Computed values

formula; symmetry; functional; mean atomic volume [Å³/atom]; experiment
orthorhombic ordered SiSe0.5S0.5; Pmc2_1; r2SCAN+D4; 20.6; -
TbNi2Si2; I4/mmm; r2SCAN; 14.8; volume = 14.95 Å³/atom (diffraction)
orpiment (diarsenic trisulfide); -; r2SCAN+D4; 24.0; volume = 23.14 Å³/atom (diffraction)
rhombohedral Sb4SeS2; R-3m; r2SCAN+D4; 27.2; -
TaRh; Pmma; r2SCAN; 15.7; -
monoclinic CuC3N7H2; P2_1/c; r2SCAN+rVV10; 9.8; volume = 10.47 Å³/atom (296 K, diffraction)
orthorhombic Sr3CuAg2; Pnma; r2SCAN+rVV10; 30.3; -
tetragonal La2Ir; I4/m; r2SCAN; 38.7; -
trigonal LaInTeO6; P-31c; r2SCAN; 14.4; -
tetragonal PdSe (palladium monoselenide); P4_2/mbc; r2SCAN; 20.1; volume = 19.50 Å³/atom (153 K, diffraction)
cubic Bi12TiO20; I23; r2SCAN; 16.2; volume = 16.09 Å³/atom (293 K, diffraction)
alpha-trizinc divanadate; -; r2SCAN; 11.1; -
L12 ScAl3; Pm-3m; MS2; 17.0; -
hexagonal Nd6OsTe2; P-62m; r2SCAN; 29.4; -
Mn3FeAl4; P4/mmm; r2SCAN; 13.6; -
tetragonal ordered CdTe0.25Se0.75; I-42m; r2SCAN+rVV10; 29.9; -